Simulation summary

Compound; Space group; Case; Functional; Volume [Å³/atom]; observed
trigonal InScO3; No. 156; -; MACE-MPA-0+D3(BJ) (machine-learned potential); 13.5; -
Mn2AlSb; P21; +0.8% biaxial strain in the (100) plane; PET-OMat-S (machine-learned potential); 15.7; -
Al2SbCl; P-6m2; -; DFT-LDA; 22.9; -
monoclinic LiCuO2; No. 12; external pressure of 5 GPa; optB88-vdW; 9.0; -
Cd7Ge; P4/mmm; -; GGA-PBE; 21.8; -
Li2TaNbS6; R-3; -1.5% uniaxial strain along [0001]; SevenNet-0 (machine-learned potential); 18.9; -
monoclinic Ru2GeSi; No. 11; -; GGA-PBE; 14.4; -
CuCdGaO3; P3m1; at 8 GPa; AM05+U; 10.4; -
tetragonal RuNiGaAl; No. 99; -2% (001) biaxial strain; PET-OMAD-S (machine-learned potential); 12.3; -
cubic NaAg2; No. 227; -; r²SCAN; 20.7; volume = 20.72 Å³/atom (diffraction)
trigonal Sn2PtS4Se2; No. 156; external pressure of 2 GPa; optB88-vdW; 22.0; -
monoclinic VPtS4; No. 10; external pressure of 1 GPa; PBE+D3(BJ); 17.0; -
WMoO2S2; P-6m2; +2% biaxial strain in the (0001) plane; PBE+D3(BJ); 14.8; -
rock-salt RbCl; -; -; GGA-PBE; 37.5; volume = 35.63 Å³/atom (diffraction)
LaLuTa2O8; C2; -; GGA-PBEsol; 12.6; -
triclinic RbCdGeAs2; No. 2; -; PET-MAD-S 1.6 (machine-learned potential); 28.0; volume = 27.30 Å³/atom (173 K, diffraction)
rhombohedral CaFe2HfO6; No. 155; -; PET-OMat-S (machine-learned potential); 11.4; -
SnSi2; P-3m1; -; GGA-PBEsol; 23.9; -
tetragonal Sr2TiSnO6; No. 87; +1.5% uniaxial deformation along [001]; DFT-LDA; 12.3; -
Sc2InN3; P-3m1; -; GGA-PBE; 12.0; -
tetragonal MnZnCr4O8; No. 119; -; PBE+U; 11.1; -
orthorhombic Zr2SiGe; No. 31; -2% (001) biaxial strain; GGA-PBEsol; 17.3; -
GaBN2; P-62m; at 2 GPa; r2SCAN+rVV10; 10.7; -
cubic MnFe; No. 221; -; GGA-PBE; 11.1; -
tetragonal Ga2AlAs2Sb; No. 119; -; GGA-PBEsol; 24.7; -
WMoCuAl5; P4/mmm; +1.5% biaxial strain in the (110) plane; GGA-PBE; 15.2; -
orthorhombic WMo; No. 65; -2% (001) biaxial strain; DFT-LDA; 15.0; -
portlandite CaH2O2; -; +3% (0001) biaxial strain; PBE+D3(BJ); 11.1; unstrained CaH2O2 (P-3m1): volume = 10.84 Å³/atom (83 K, diffraction)
Al; Im-3m; -; SevenNet-0 (machine-learned potential); 16.7; Al (Fm-3m): volume = 16.60 Å³/atom (diffraction)
tetragonal MgCd4Se2Te3; No. 119; -1.5% uniaxial deformation along [110]; PET-OMAD-S (machine-learned potential); 31.2; -
fcc Ca; Fm-3m; -; r2SCAN+rVV10; 42.9; volume = 43.93 Å³/atom (298 K, diffraction)
Pt2Si3; P63/mmc; -1.5% biaxial strain in the (0001) plane; GGA-PBE; 15.9; -